Calculated properties

We ran PBEsol on orthorhombic Cu2PbSe2Te (Imm2, no. 44) and found that its volume is 25.3 Å³ per atom.
We ran PBEsol on CaIn2SnO6 (R-3) and found that its wavenumber of the lowest-lying optical phonon at the Brillouin zone centre (negative if imaginary) is 118.9 cm⁻¹, its mean electronic dielectric constant ε_∞ is 3.875, its orientationally averaged refractive index in the long-wavelength limit is 1.968 and its optical birefringence (extraordinary minus ordinary) is -0.250.
We ran PET-OMat-S (machine-learned potential) on cubic Tm3PbSi (Pm-3m, no. 221) and found that its incompressibility is 54 GPa.
When trigonal Fe6CAs2 (P-31m, no. 162) (pressurized to 10 GPa) is calculated with PBEsol, the DOS within ~0.2 eV of E_F is 0.950 states/eV per atom, the spin polarization ratio near the Fermi energy is -12.24 % and the highest spin moment of any atom is 1.403 μ_B.
When cubic titanium(IV) selenide (Pa-3, no. 205) is calculated with r2SCAN+rVV10, the volume is 20.8 Å³ per atom. Experiment gives TiSe2 (P-3m1) a volume of 21.80 Å³/atom (diffraction).
When cubic CoNiAs (F-43m, no. 216) is calculated with HSE06 (remark: doubtful: it includes the strain energy of another functional's geometry), the ΔE_f is -0.03 eV per atom.
When triclinic CaLa3Rh2Si2 (P1, no. 1) is calculated with r²SCAN, the volume is 24.9 Å³ per atom.
We ran PBEsol on LiCoC4O4 (I-4m2) and found that its calculated smallest direct gap is 3.571 eV.
We ran HSE06 on cubic UPd4Al (F-43m, no. 216) and found that its volume is 17.3 Å³ per atom.
When tetragonal ordered Hg0.6Zn0.4S (I-4m2, no. 119) (+0.5% uniaxial strain parallel to [001]) is calculated with PET-OMat-S (machine-learned potential), the volume is 24.1 Å³ per atom.
When orthorhombic ordered Ga0.25Al0.75P (Amm2, no. 38) is calculated with GLLB-SC (remark: doubtful), the electron effective mass m* is 0.45 m_0.
We ran SevenNet-0 (machine-learned potential) on orthorhombic Zr2Ag2Ga3Sn (Fmmm, no. 69) (remark: doubtful: it relaxed to a cell whose proportions differ from the given one's by over 8%) and found that its volume is 19.0 Å³ per atom.
When 3R-copper indium oxide (-1.5% uniaxial strain parallel to [1-100]) is calculated with r²SCAN, the calculated smallest direct gap is 1.157 eV.
When Cu2Sb-type MnAlGe (P4/nmm) (-0.5% uniaxial strain along [100]) is calculated with PBEsol, the calculated energy gap is 0.00 eV. When unstrained MnAlGe (P4/nmm) is measured, the band gap is 0 eV (metallic, no gap).
We ran HSE06 on Si2CN4 (Aea2) (-1.5% biaxial strain in the (010) plane) and found that its calculated energy gap is 5.82 eV.
We ran HSE06 on tetragonal IrCuO4 (I41md, no. 109) and found that its DOS within ~0.4 eV of E_F is 0.222 states/eV per atom.
When hexagonal NaScAsH (P63mc, no. 186) is calculated with EV93, the mean electronic dielectric constant ε_∞ is 7.947 and the orientationally averaged refractive index in the long-wavelength limit is 2.819.
When orthorhombic PtRh3Cu2Al10 (Amm2, no. 38) is calculated with PET-MAD-S 1.6 (machine-learned potential), the ΔE_f is -0.63 eV per atom.
We ran evGW0@r2SCAN on monoclinic Cs2KHSe2O8 (C2/m, no. 12) and found that its calculated energy gap is 7.90 eV.
When orthorhombic EuAu (Cmcm, no. 63) is calculated with optPBE-vdW (remark: doubtful: it includes the strain energy of another functional's geometry), the ΔE_f is -0.87 eV per atom.
When Ni5Al3 (P3m1) is calculated with PET-OMat-S (machine-learned potential), the ΔE_f is -0.14 eV per atom.
When orthorhombic H5PCl2 (Imm2, no. 44) is calculated with PBEsol+D3, the wavenumber of the lowest-lying optical phonon at the Brillouin zone centre (negative if imaginary) is -26.81 cm⁻¹.
We ran HSE06 on monoclinic FeBi2F8 (C2/m, no. 12) (+1.5% (001) biaxial strain, out-of-plane dimension fixed) and found that its highest spin moment of any atom is 3.606 μ_B, its energy relative to the unstrained structure is 3.299 meV per atom and its mean in-plane stress σ_∥ (positive = tensile) is 2.293 GPa.
When monoclinic TaSi6CGe6 (Cm, no. 8) is calculated with TASK, the calculated energy gap is 0.00 eV.